{"compound": "La2B8O15", "space_group": "P2/c", "method": "r²SCAN", "C44 [GPa]": 103, "C55 [GPa]": 146, "C66 [GPa]": 145, "C15 [GPa]": 3.4, "C25 [GPa]": 12.8, "C35 [GPa]": -18.0}
{"compound": "Na3Ca2NbS6", "space_group": "C2/m", "method": "r²SCAN", "average electron effective mass [m₀]": 1.30}
{"compound": "Li3Sr2PaSe6", "space_group": "C2/m", "method": "HSE", "theoretical minimum direct band gap [eV]": 2.75, "bandgap calculated with spin–orbit coupling (SOC) [eV]": 2.68, "theoretical direct band gap with SOC [eV]": 2.68}
{"compound": "Ag5TeS6", "space_group": "C2/m", "method": "r²SCAN", "dip position in the reflection spectrum [nm]": 720, "reflectance R(λ_dip) [%]": 32}
{"compound": "CaCoGa4", "space_group": "Pmma", "method": "r²SCAN", "K0 [GPa]": 80}
{"compound": "Ba2Sr2Bi2O", "space_group": "I4/mmm", "method": "r2SCAN+rVV10", "elastic shear modulus [GPa]": 26.0, "Young's modulus [GPa]": 64.1, "Poisson's ratio ν": 0.23, "calculated density [g/cm^3]": 6.22, "hydrostatic bulk modulus [GPa]": 40.1, "universal anisotropy": 0.38}
{"compound": "Y2SeS", "space_group": "R3m", "method": "r²SCAN", "K0 [GPa]": 89}
{"compound": "Sr2AgGa2", "space_group": "C2/m", "method": "r²SCAN", "C46 [GPa]": -2.9}
{"compound": "C5H4CuN3O", "space_group": "Pnma", "method": "r2SCAN+rVV10", "atomic volume [Å³/atom]": 10.4, "measured": "volume = 11.05 Å³/atom (295 K, diffraction)"}
{"compound": "Mn2TiSnO6", "space_group": "R3", "method": "r2SCAN+U", "formation energy [eV/atom]": -2.37}
{"compound": "Ti5NbSb2", "space_group": "P-4m2", "method": "r²SCAN", "absorptive part of the interband relative permittivity at 3 eV": 13, "absorptive part of the interband relative permittivity at 5 eV": 7.9}
{"compound": "Ti3Cu4Sn4", "space_group": "Immm", "method": "r²SCAN", "magnetization M [μB/atom]": 0.17}
{"compound": "Y3Sb2As", "space_group": "I4/mmm", "method": "r2SCAN+rVV10", "N(EF) with SOC [per eV per atom]": 0.11}
{"compound": "Mg2InN", "space_group": "R-3m", "method": "r²SCAN", "mean net atomic charge of Mg from Bader analysis [e]": 1.64, "mean net atomic charge of In from Bader analysis [e]": -0.77, "mean net atomic charge of N from Bader analysis [e]": -2.51}
{"compound": "BiNF3", "space_group": "C2/c", "method": "r²SCAN", "average electron effective mass [m₀]": 4.00}
{"compound": "Ca2Ni2Ge", "space_group": "Fdd2", "method": "r²SCAN", "absorptive part of the interband relative permittivity at 0.5 eV": 67, "absorptive part of the interband relative permittivity at 0.75 eV": 53, "absorptive part of the interband relative permittivity at 1 eV": 31, "absorptive part of the interband relative permittivity at 1.25 eV": 23, "absorptive part of the interband relative permittivity at 1.5 eV": 18, "absorptive part of the interband relative permittivity at 2 eV": 13}
{"compound": "K2NaVBr6", "space_group": "Fm-3m", "method": "r2SCAN+U+rVV10", "magnetization M [μB/atom]": 0.00}
{"compound": "K4Be3O5", "space_group": "C2/c", "method": "r²SCAN", "mean net atomic charge of K from Bader analysis [e]": 0.83, "mean net atomic charge of Be from Bader analysis [e]": 1.73, "mean net atomic charge of O from Bader analysis [e]": -1.70}
{"compound": "ScCoSn2", "space_group": "Cmcm", "method": "r²SCAN", "mean net atomic charge of Sc from Bader analysis [e]": 1.49, "mean net atomic charge of Co from Bader analysis [e]": -0.74, "mean net atomic charge of Sn from Bader analysis [e]": -0.38}
{"compound": "CaLaAgTe2Se", "space_group": "Cmcm", "method": "r2SCAN+rVV10", "Pugh's ratio B/G": 2.29, "longitudinal wave velocity [km s⁻¹]": 3.50, "transverse elastic wave velocity vt [km s⁻¹]": 1.84, "mean acoustic wave velocity [km s⁻¹]": 2.06, "ΘD [K]": 199, "minimum phonon thermal conductivity [W/mK]": 0.42}
{"compound": "Sc11Nb3O24", "space_group": "P1", "method": "r²SCAN", "C45 [GPa]": -8.8, "C46 [GPa]": 2.9, "C56 [GPa]": -3.9}
{"compound": "MgZr3C", "space_group": "Cmcm", "method": "r²SCAN", "principal EFG component Vzz at the Mg site [×10²¹ V/m²]": 1.43, "Mg-site field-gradient asymmetry parameter": 0.10, "magnitude of CQ(Mg) [MHz]": 6.89, "highest zero-field quadrupole resonance frequency of the Mg nuclei [MHz]": 2.06, "principal EFG component Vzz at the C site [×10²¹ V/m²]": 0.44, "C-site field-gradient asymmetry parameter": 0.33}
{"compound": "C9H16CuN2O7", "space_group": "P-1", "method": "r2SCAN+rVV10", "magnetisation μ0M [T]": 0.038}
{"compound": "La3CI5", "space_group": "P-1", "method": "r2SCAN+rVV10", "C44 [GPa]": 12.2, "C55 [GPa]": 11.7, "C66 [GPa]": 10.2, "C14 [GPa]": 1.6, "C15 [GPa]": 2.6, "C16 [GPa]": -0.6}